{"formula": "Cr3C2", "sg": "R-3c, No. 167", "case": "substitutional vanadium on the Cr site, site fraction 1/24", "xc": "PBEsol", "remark": "doubtful: the cells may be in different spin or electronic states, so their differences needn't come from the stated change", "substitution energy [eV]": -0.79}
{"formula": "AlB2-type YB2", "xc": "r2SCAN+D3(BJ)", "volume [Å³ per atom]": 12.0, "experiment": "volume 11.98 Å³/atom (diffraction)"}
{"formula": "AgCu6(110) slab", "sg": "Immm, No. 71", "case": "t_film = 10.5 Å", "xc": "HSE06", "remark": "doubtful: it includes the strain energy of another functional's geometry", "surface energy [J/m²]": 1.15}
{"formula": "FePtCu2", "sg": "I-4m2, No. 119", "xc": "PBEsol", "remark": "without LO-TO splitting", "highest zone-center phonon [cm⁻¹]": 248}
{"formula": "Ba4Pd4LiAg3Zn4", "sg": "R3m", "xc": "r2SCAN", "density [g/cm³]": 6.571, "mean distance to the nearest neighbour [Å]": 2.781, "lattice constant a [Å]": 9.027, "lattice constant c [Å]": 16.84, "mean distance from Ag to its 6 nearest neighbours [Å]": 2.751, "mean distance from Li to its 6 nearest neighbours [Å]": 2.655}
{"formula": "NbCrMo4", "sg": "P2/m, No. 10", "xc": "PBEsol", "elastic Debye temperature [K]": 460.1}
{"formula": "Sr2AgCu3P4", "sg": "C222, No. 21", "case": "substitutional Ni on the Cu site (5-fold site), site fraction 1/9", "xc": "r2SCAN", "density of states within about 0.4 eV of the Fermi level [states/eV per atom]": 0.346}
{"formula": "BaGeAs2(110) slab", "sg": "I-42d, No. 122", "case": "t_film = 7.9 Å", "xc": "HSE06", "ionization energy [eV]": 4.16}
{"formula": "Li5CuO4(100) slab", "sg": "P-1, No. 2", "case": "t_film = 6.6 Å", "xc": "HISS", "remark": "doubtful: it includes the strain energy of another functional's geometry", "surface energy [J/m²]": 0.60}
{"formula": "La5Ag4Cu(110) slab", "sg": "P4/mmm, No. 123", "case": "t_film = 5.2 Å", "xc": "HSE06", "work function [eV]": 2.74}
{"formula": "ZrWMo2S8", "sg": "P3m1, No. 156", "xc": "GFN1-xTB (tight binding)", "remark": "doubtful: it relaxed to a cell whose proportions differ from the given one's by over 8%", "density of states within about 0.4 eV of the Fermi level [states/eV per atom]": 0.184}
{"formula": "FeCoPt", "sg": "I4mm", "case": "(110) surface, 7.6 Å film", "xc": "HSE06", "theoretical band gap [eV]": 0.00}